Computed values

monoclinic Nb6C5 in C2/m, -2.4% uniaxial strain along [100] by PBE => V/N 12.1 A^3/atom; vs experiment: unstrained Nb6C5 (C2/m): volume = 12.00 Å³/atom (diffraction)
SrVP2 in I4/mmm by PBEsol => V/N 18.9 A^3/atom
tetragonal TiHfCN in P4/mmm, -0.8% uniaxial strain along [001] by PBEsol => V/N 10.8 A^3/atom
La7Pd3 in P63mc by r²SCAN => V/N 30.8 A^3/atom
monoclinic HfSiN2O in Cm by MACE-MPA-0 (machine-learned potential) => V/N 14.3 A^3/atom
trigonal InAl5N5Sb in P3m1, +2% biaxial strain in the (0001) plane by r²SCAN => V/N 14.5 A^3/atom
rocksalt ZrN by MS2 => V/N 11.9 A^3/atom; vs experiment: volume = 11.99 Å³/atom (diffraction)
βII-Li3VO4 by SevenNet-0 (machine-learned potential) => V/N 11.1 A^3/atom; vs experiment: volume = 10.65 Å³/atom (diffraction)
CdI2-type SiS2 in P-3m1 by PBE+D3 => V/N 18.3 A^3/atom; vs experiment: SiS2 (I-42d): volume = 21.34 Å³/atom (diffraction)
tetragonal Li2VNbSe6 in P4/m by PBEsol => V/N 21.0 A^3/atom
ScInGa2O6 in Cm, +2% biaxial strain in the (001) plane by MACE-MPA-0 (machine-learned potential) => V/N 12.8 A^3/atom
orthorhombic WGa4 in Immm by MACE-MPA-0 (machine-learned potential) (remark: doubtful: it relaxed to a cell whose proportions differ from the given one's by over 8%) => V/N 17.1 A^3/atom
SnGeSi8C10 in R3m by PBEsol => V/N 11.0 A^3/atom
Pd4GeSi3 in Pm by PBE => V/N 15.4 A^3/atom
hexagonal NbWSe4 in P-6m2, -4.5% uniaxial strain along [1-100] by r2SCAN+rVV10 => V/N 20.9 A^3/atom
Li2AgSn in F-43m, at 10 GPa by PBEsol => V/N 15.0 A^3/atom; vs experiment: Li2AgSn (F-43m) at ambient pressure: volume = 17.58 Å³/atom (diffraction)
SnGe3Se3Te in Pm by LDA => V/N 23.9 A^3/atom
orthorhombic AgBiO2 in Pmc21, +2% biaxial strain in the (001) plane by PBE => V/N 16.9 A^3/atom
orthorhombic Sr4PdPb in Pmn21, -2.4% uniaxial strain along [010] by PET-MAD-S 1.6 (machine-learned potential) => V/N 35.5 A^3/atom
Ta2NbN3 in P3m1 by PET-OMat-S (machine-learned potential) => V/N 13.3 A^3/atom
trigonal SrCd2Si2 in P-3m1 by PBEsol => V/N 24.4 A^3/atom
cubic TaNiSi in F-43m by PBE => V/N 15.1 A^3/atom
trigonal SnMoS2Se2 in P3m1, +1.6% biaxial strain in the (0001) plane by PBE+D3(BJ) => V/N 21.1 A^3/atom
YGaN2 in P3m1 by vdW-DF2 => V/N 16.3 A^3/atom
NbMoN2 in R-3m by PBEsol => V/N 10.2 A^3/atom
tetragonal Tl2Ba2CuO6 in I4/mmm, +3% uniaxial strain along [110] by PBE => V/N 16.7 A^3/atom; vs experiment: unstrained Tl2Ba2CuO6 (Cmce): volume = 15.87 Å³/atom (diffraction)
monoclinic ZrTa3C4 in C2/m, -0.5% biaxial strain in the (001) plane by PET-OMat-S (machine-learned potential) => V/N 11.5 A^3/atom
rhombohedral Pb3Zn2S3Se2 in R3m by PBE => V/N 26.5 A^3/atom
Ga2AlAs3 in Cm by PET-OMAD-S (machine-learned potential) => V/N 22.8 A^3/atom
cubic ordered Sn0.5Ge0.5O2 in F-43m by SevenNet-l3i5+D3(BJ) (machine-learned potential) => V/N 25.1 A^3/atom
MgCu2-type CaAl2 by PET-OMAD-S (machine-learned potential) => V/N 20.9 A^3/atom; vs experiment: volume = 21.49 Å³/atom (diffraction)
triclinic ordered Sn0.5Si0.5C4 in P1 by PBEsol => V/N 8.1 A^3/atom